Simulation summary

Within PET-OMat-S (machine-learned potential), a two-dimensional (2D) nanosheet of NbSnS4 is found to have an average in-plane Young's modulus Y_2D of 32.48 N/m.

niobium iron antimonide half-Heusler was studied in GGA-PBEsol, where its bulk modulus B_0 equals 184 GPa.

Within r2SCAN+rVV10, LuSH in P4/nmm is found to have a mean atomic volume of 14.3 Å³/atom.

delta2-molybdenum mononitride was studied in DFT-LDA (remark: doubtful: the k-mesh, or the interpolation on it, may be too coarse), where its DOS near E_F (about ±0.2 eV) equals 0.464 states/eV per atom.

Within PET-OMat-S (machine-learned potential), Sb2Ga3AlP6 in P1 is found to have a bulk modulus B_0 of 56 GPa.

Within PET-OMat-S (machine-learned potential), Al2AsSb in R3m (remark: without LO-TO splitting) is found to have an ω_max(Γ) of 349 cm^-1.

Cd3In2GeO8 in Cm (biaxially strained by -1% in the (001) plane) was studied in GGA-PBEsol, where its strain energy equals 1.248 meV per atom and its average in-plane normal stress (+ tensile, − compressive) equals -1.461 GPa.

Experimentally, unstrained NiAl (Pm-3m) has a volume of 11.96 Å³/atom (diffraction). Within PET-OMat-S (machine-learned potential), B2 nickel monoaluminide (biaxially strained by +0.8% in the (111) plane) is found to have a mean atomic volume of 12.2 Å³/atom.

SnWO5 in I4mm was studied in GGA-PBE (remark: doubtful), where its hole conductivity effective mass (directional harmonic mean) equals 1.552 m₀.

Within mBJ, PbCaZr2O6 in P4/mmm is found to have a calculated smallest valence-to-conduction band gap at the same k-point of 3.992 eV.

WMoTe4 in C2/m was studied in TASK (remark: doubtful), where its conduction-band effective mass equals 0.54 m₀.

Within PET-OMat-S (machine-learned potential), Ag2CoSn in P4/nmm is found to have a single-crystal elastic constant C44 of 23.23 GPa.

HfTi3O8 in P2 (+0.75% biaxial strain in the (001) plane) was studied in GFN1-xTB (tight binding), where its strain energy equals 0.666 meV per atom and its average in-plane normal stress (+ tensile, − compressive) equals 1.443 GPa.

B2 PdAl in Pm-3m was studied in MACE-MPA-0 (machine-learned potential), where its longitudinal sound velocity v_l (polycrystalline) equals 5.152 km s⁻¹, its transverse wave speed c_T in a polycrystalline solid equals 2.309 km s⁻¹ and its Θ_D (elastic) equals 319.1 K.

Within WC, a two-dimensional (2D) nanosheet of InSbSeTe2 (both in-plane lattice constants changed by +6%) (remark: doubtful) is found to have an ionization energy of 5.54 eV.

Measurements on TiO2 (P42/mnm) find a formation enthalpy of -943.9 kJ/mol (298 K, CODATA review of thermochemical data). Within MS2, cubic titanium dioxide in Fm-3m is found to have a formation enthalpy of -3.01 eV atom⁻¹.

Within DFT-LDA, Sn2BiTaO6 in Amm2 (remark: doubtful: it includes the strain energy of another functional's geometry) is found to have a formation enthalpy of -1.90 eV atom⁻¹.

Within GGA-PBEsol, ScGaO3 in C2/m (-1% strain applied along the [100] axis) is found to have a calculated smallest valence-to-conduction band gap at the same k-point of 3.470 eV.

Within GGA-PBE, NaBiSn2O6 in R3 (pressurized to 4 GPa) is found to have a hole conductivity effective mass (directional harmonic mean) of 1.533 m₀.

Within GGA-PBEsol, InGaNSb in R3m is found to have a DOS near E_F (about ±0.2 eV) of 0.213 states/eV per atom.

Zr2CuSe4 in Fd-3m was studied in PET-OMAD-S (machine-learned potential), where its bulk modulus B_0 equals 82 GPa.

Within GGA-PBE, Pd5Cu2 in C2/m is found to have a mean atomic volume of 14.5 Å³/atom.

CaLaPd4As4 in C2/m was studied in SevenNet-l3i5 (machine-learned potential) (remark: without LO-TO splitting), where its ω_max(Γ) equals 232 cm^-1.

WS2 (tungsten disulfide) in P6_3/mmc (biaxially strained by +3% in the (0001) plane) was studied in PBE+D3(BJ), where its strain energy equals 27.89 meV per atom and its average in-plane normal stress (+ tensile, − compressive) equals 8.128 GPa.